Computed values

At the WC level, intermetallic WIr2Co (No. 139) (spins up-down-up-down) shows a calculated band gap of 0.00 eV.
At the WC level, titanium monotelluride (No. 109) shows a calculated band gap of 0.00 eV.
At the r2SCAN level, Ag2Cu3CoSn2 (Pm) (at 4 GPa) shows a calculated band gap of 0.00 eV.
At the GW (G₀W₀@HSE06) level, LiIn5S4Se4 (No. 111) (+2% uniaxial strain along [110]) shows a calculated band gap of 2.43 eV.
At the HSE06+D3 level, C4Cl6 (No. 166) (at 4.5 GPa) shows a calculated band gap of 5.05 eV.
According to TM, Pd2Te3 (palladium telluride) (No. 166) has a calculated band gap of 0.00 eV.
According to PBEsol, NaAg3HfTe4 (sodium silver hafnium telluride) (No. 215) (+0.8% uniaxial strain along [001]) has a calculated band gap of 1.55 eV.
At the LMBJ level, montroydite (mercuric oxide) (No. 62) shows a calculated band gap of 2.29 eV. In experiments on HgO (Pnma), the band gap is 2.2 eV (at an unstated temperature).
At the vdW-DF-cx level, intermetallic Ca4RhGa3 (No. 25) shows a calculated band gap of 0.00 eV.
According to DD-r²SCANH, C6H14O5 (No. 5) has a calculated band gap of 9.82 eV.
According to PBEsol, V6MnCo (Cmmm) (Cmmm order) has a calculated band gap of 0.00 eV.
At the DD-RSH-CAM level, PtHgF6 (platinum mercury fluoride) (No. 148) shows a calculated band gap of 6.12 eV.
According to HSE06+D3, C8H8O2Te2 (No. 2) has a calculated band gap of 1.18 eV.
At the HSE06+D3(BJ) level, Mg2In2Se3Te2 (No. 164) shows a calculated band gap of 2.02 eV.
According to HSE12, HfNiAgAl (F-43m) has a calculated band gap of 0.00 eV.
At the TPSSh level, MgZnHg2Te4 (magnesium zinc mercury telluride) (No. 121) (+3% biaxial strain in the (001) plane) shows a calculated band gap of 0.96 eV.
At the HSE06 level, Ge6SnSe8 (No. 148) (+1.2% shear strain between [1-100] and [0001]) shows a calculated band gap of 0.86 eV.
According to HSE06, Pb2Bi2Se5 (lead bismuth selenide) (No. 164) has a calculated band gap of 0.00 eV.
At the r²SCAN+D3(BJ) level, Ti3ZrS3Se5 (No. 8) (at 2 GPa) shows a calculated band gap of 0.00 eV.
At the HSE06 level, CoRu8 (I4/mmm) (on the lattice of CoNi8) shows a calculated band gap of 0.00 eV.
According to MVS, Co2HfSi2 (I4/mmm) has a calculated band gap of 0.00 eV.
According to GW (G₀W₀@HSE06), intermetallic RbPbBi (No. 186) has a calculated band gap of 0.57 eV.
At the LAK level, GeSeS (No. 127) shows a calculated band gap of 0.00 eV.
According to HSE06, In8P3Sb5 (No. 21) has a calculated band gap of 0.00 eV.